CaZn(AsO4)(OH) (P212121): calculated and measured properties

### Density
| source | value | notes |
|---|---|---|
| r2SCAN | 4.33 g/cm³ | calculated |
| r2SCAN+rVV10 | 4.39 g/cm³ | calculated |
| experiment | 4.323 g/cm³ | austinite |
| experiment | 4.13 g/cm³ | austinite, natural mineral, specific gravity |

### Volume
| source | value | notes |
|---|---|---|
| r2SCAN+rVV10 | 10.98 Å³/atom | calculated |
| r2SCAN | 11.13 Å³/atom | calculated |
| experiment | 11.15 Å³/atom | diffraction |
| experiment | 11.19 Å³/atom | diffraction |